Computed values

1. Al1 Ga1 In2 O4 [#164]: MACE-MPA-0 (machine-learned potential) lowest optical phonon at the zone centre (negative if imaginary) 43.00 cm⁻¹
2. Bi2 Fe1 O6 Sc1 [#146]: DFT-PBEsol (remark: without LO-TO splitting) top optical phonon 633 cm-1
3. Ag1 I1 O4 [#121]: r2SCAN+rVV10 theoretical smallest direct gap 0.917 eV
4. C40 vanadium disilicide [#181], under uniaxial strain of -0.8% in the [11-20] direction: DFT-r2SCAN volume 12.4 Å³/atom; vs expt.: unstrained VSi2 (P6422): volume 12.82 Å³/atom (diffraction)